First-principles data

| compound | symmetry | case | method | remark | valence band maximum below the vacuum level [eV] | experiment |
|---|---|---|---|---|---|---|
| YSc2N3 | Immm | (010) surface, 9.3 Å film | DFT-PBE | - | 3.29 | - |
| cadmoselite (cadmium(II) selenide) | - | (101̄0) facet, 14.9 Å thick film | PBE+D3(BJ) | - | 5.66 | CdSe (P63mc): ionisation energy 6.62 eV (photoemission) |
| Janus SnSSe | - | 2D form, 2-layer slab | optB88-vdW | doubtful | 6.57 | - |
| zirconium oxide sulfide | P3m1, trigonal | 2D form, 2-layer slab | rev-vdW-DF2 | doubtful | 3.39 | - |
| tripotassium phosphide (0001) | P6₃/mmc, hexagonal | 15.2 Å thick film | DFT-HSE06 | - | 2.39 | - |
| CaMgH4 | P21/m | (100) surface, 5.8 Å film | SCAN | - | 6.00 | - |
| wurtzite carborundum (101̄0) | - | H-capped slab of thickness 13.3 Å | DFT (LDA) | - | 5.11 | - |
| bromellite (beryllia) | - | (101̄0) facet, 9.3 Å thick film | HSE06@PBE | - | 8.41 | - |
| In2SeS | R3m | sheet, 4 layers | r2SCAN+D4 | doubtful | 5.78 | - |
| GaAlPSb | - | slab cut parallel to the (112̄0) plane, slab thickness of about 8 Å, indexed in the ordered cell, Sb atoms nearest the surface replaced with Bi | DFT-r2SCAN | - | 4.99 | - |
| SnGeSb4Te8 | - | sheet | DFT-HSE06 | - | 4.82 | - |
| Cu₃In₂AlO₆ (1 0 0) | C2/m, monoclinic | 5.1 Å thick film | DFT-PBEsol | - | 5.55 | - |
| SnPtS₄ | P2/m, monoclinic | 2D form, 3-layer slab | PBE+D3(BJ) | - | 5.97 | - |
| GaAlAs₂ (0 1 0) | Pmc2₁, orthorhombic | 20.8 Å thick film | MS2 | - | 5.27 | - |
| Ge₂STe (0 1 0) | Cm, monoclinic | 12.1 Å thick film | revPBE | - | 4.81 | - |
| chalcopyrite CuGaS2 | I-42d | (110) surface, 7.5 Å film | HSEsol | - | 6.21 | - |
| magnesia (1 1 0) | - | 4.5 Å thick film | DFT-r2SCAN | - | 4.60 | MgO (Fm-3m): ionisation energy 6.7 eV (MIES) |
| HfSSe | - | neutral Se-on-S antisite (site 1 of 3) in a sheet, 27-atom cell | DFT-PBEsol | - | 5.60 | - |
| gallium sesquisulfide (112̄0) | R3̄, rhombohedral | 12.4 Å thick film | DFT-r2SCAN | doubtful: the cells may differ in a second way, such as a distortion that only some of them made, so their differences needn't come from the stated change | 6.65 | - |
| cadmium(II) telluride (1 1 0) | - | 11.7 Å thick film | LAK | - | 5.50 | ionisation energy 5.78 eV ((110) face) |
| lead(II) selenide | Cmcm, orthorhombic | 2D form, 3-layer slab | rev-vdW-DF2 | - | 4.64 | - |
| Bi₃SbSe₂Te₄ (0 1 0) | Cm, monoclinic | 8.6 Å thick film | DFT-PBE | - | 4.42 | - |
| alpha-germanium monoselenide | Pnma, orthorhombic | 2D form, 4-layer slab | HSE06@PBE | - | 4.82 | GeSe (orthorhombic (GeS-type, Pnma)): ionisation energy 5.47 eV (photoemission) |
| Al₂AsP (112̄0) | P3m1, trigonal | 9.8 Å thick film | DFT (LDA) | - | 5.74 | - |